Calculated properties

LDA (VWN) gives Ti2InC MAX phase a computed band gap of 0.0 eV. When it is measured, the band gap is 0 eV (a metal, no gap). optB88-vdW predicts that SrMoF6 [I4/m, No. 87] has a computed band gap of 0.0 eV. r²SCAN+SOC gives Sn6STe5 [P-3m1] (-4.5% biaxial strain in the (10-10) plane, other dimensions held) a computed band gap of 0.0 eV. DFT-PBEsol predicts that SrZnGa [P63/mmc, No. 194] has a resistivity times mean free path, ρλ (along c) of 9.863 10⁻¹⁶ Ω m². PET-OMAD-S (machine-learned potential) predicts that MgZrIrGa [F-43m, No. 216] has a volume of 16 Å³ per atom. rVV10 predicts that HfTiS3Se [Cm, No. 8] (remark: doubtful: it relaxed to a cell whose proportions differ from the given one's by over 8%) has a lowest optical phonon at the zone centre (negative if imaginary) of 26.65 cm⁻¹. GW (G0W0 from r²SCAN) gives AgRhGeS4 [Imma, No. 74] a computed smallest direct gap of 1.522 eV. DFT (LDA) gives WTa [Fd-3m, No. 227] (at the lattice parameters of WMo) (remark: doubtful) a mean Fermi velocity of 7.948 10⁵ m/s. PET-MAD-S 1.6 (machine-learned potential) predicts that SrAgLaIn [P4mm, No. 99] has an elastic constant C44 of 20.21 GPa, a Poisson's ratio (Hill average) of 0.307, a longitudinal speed of sound in a polycrystal of 3.096 km/s, a transverse speed of sound in a polycrystal of 1.634 km/s and an elastic Debye temperature of 174.3 K. DFT-PBEsol predicts that CuZn2Ga [P4/mmm, No. 123] has a density of states within about 0.2 eV of the Fermi level of 0.294 states/eV per atom, an elastic constant C11 of 94.91 GPa, an elastic constant C12 of 103.0 GPa, an elastic constant C13 of 68.78 GPa, an elastic constant C33 of 245.4 GPa and an elastic constant C44 of 60.34 GPa. rVV10 gives Ge2Bi2Se5 [R3m, No. 160] a formation energy of -0.3 eV per atom. DFT-PBEsol gives NaAg4Br5 [I4/mmm, No. 139] (at the lattice parameters of NaAg4Cl5) a mean electronic relative permittivity of 6.215, a long-wavelength refractive index (mean over directions) of 2.493 and a birefringence (extraordinary less ordinary index) of -0.036. r²SCAN+D3(BJ) predicts that Cd4SnGeO8 [C2/m] (+1.5% biaxial strain in the (010) plane, other dimensions held) has an energy relative to the unstrained cell of 6.093 meV/atom and a mean in-plane stress, positive in tension of 4.787 GPa. DFT-r2SCAN gives TiCo2Pt [P4/mmm, No. 123] ((001) plane strained biaxially by -0.75%) (remark: doubtful) a strain normal to the (001) plane of 0.798 %. DFT-r2SCAN gives KNaSrSn [F-43m] a computed band gap of 1.2 eV. DFT-PBEsol gives NiAlCu2 [I-4m2] a volume of 12 Å³ per atom. PET-OMat-S (machine-learned potential) gives spinel Si3N4 (under uniaxial strain of +3% in the [111] direction) a volume of 9 Å³ per atom. Experimentally, unstrained Si3N4 (P63/m) has a volume of 10.40 Å³/atom (295 K, diffraction). AM05 gives KAgPbF6 [P312, No. 149] a formation energy of -1.9 eV per atom. v2-sregTM predicts that CsRbCa2As2 [P4mm, No. 99] has a hole mass (harmonic mean over directions) of 0.987 m_e. DFT-r2SCAN gives CaMn2As2 [P-3m1] (remark: not the ground state) a density of states within about 0.2 eV of the Fermi level of 0.287 states/eV per atom, a spin polarisation near the Fermi level of -52.14 % and a largest spin moment on one atom of 4.454 μB. r²SCAN+SOC predicts that YZrIr2Al [I-4m2] (+2.4% uniaxial strain along [001], other dimensions held) has a density of states within about 0.2 eV of the Fermi level of 0.628 states/eV per atom, an energy relative to the unstrained cell of 8.188 meV/atom and a uniaxial stress, positive in tension of 5.383 GPa. DFT-PBEsol gives Zn4RhCu [I4/mmm, No. 139] a lowest optical phonon at the zone centre (negative if imaginary) of 49.91 cm⁻¹. DFT-PBEsol predicts that BaGa2O4 [Ama2, No. 40] has a hole mass (harmonic mean over directions) of 1.496 m_e, a shear modulus (Hill average) of 31.21 GPa, a Young's modulus (Hill average) of 82.85 GPa, a highest zone-centre vibration of the computed cell of 773.1 cm⁻¹, a Poisson's ratio (Hill average) of 0.327 and a longitudinal speed of sound in a polycrystal of 4.843 km/s. vdW-DF2 predicts that Ge3H12GaN [R3m] has a volume of 14 Å³ per atom. DFT-PBEsol gives W3V [P4/mmm, No. 123] a bulk modulus of 297 GPa. r²SCAN+rVV10 predicts that AuSnSb [Pmn21] has a volume of 25 Å³ per atom. DFT-r2SCAN predicts that Ti2Ge3C5 [R3m, No. 160] (remark: doubtful) has a mean electron effective mass of 1.26 electron masses. SevenNet-0 (machine-learned potential) gives GaB2P3 [P3m1] (remark: without LO-TO splitting) a highest zone-center phonon frequency of 634 cm⁻¹. MACE-MPA-0+D3(BJ) (machine-learned potential) predicts that CaLa2ZrO6 [R3] has an elastic constant C44 of 50.61 GPa, a Poisson's ratio (Hill average) of 0.294, a longitudinal speed of sound in a polycrystal of 5.705 km/s, a transverse speed of sound in a polycrystal of 3.079 km/s and an elastic Debye temperature of 413.5 K. PET-OMat-S+D3(BJ) (machine-learned potential) gives trigonal K2SiH6 a shear modulus (Hill average) of 16.30 GPa, a Young's modulus (Hill average) of 39.94 GPa, an elastic constant C11 of 58.45 GPa, an elastic constant C12 of 14.37 GPa, an elastic constant C13 of 10.83 GPa and an elastic constant C33 of 35.78 GPa. DFT-PBEsol predicts that BN [F-43m, No. 216] (under uniaxial strain of -0.5% in the [111] direction) has a computed smallest direct gap of 8.742 eV. As measured, BN (hexagonal layered, P63/mmc) has a smallest direct gap of 6.36 eV (film, 300 K, photocurrent excitation spectroscopy). HISS gives TiAs2O6F2 [P-3] a computed band gap of 6.0 eV.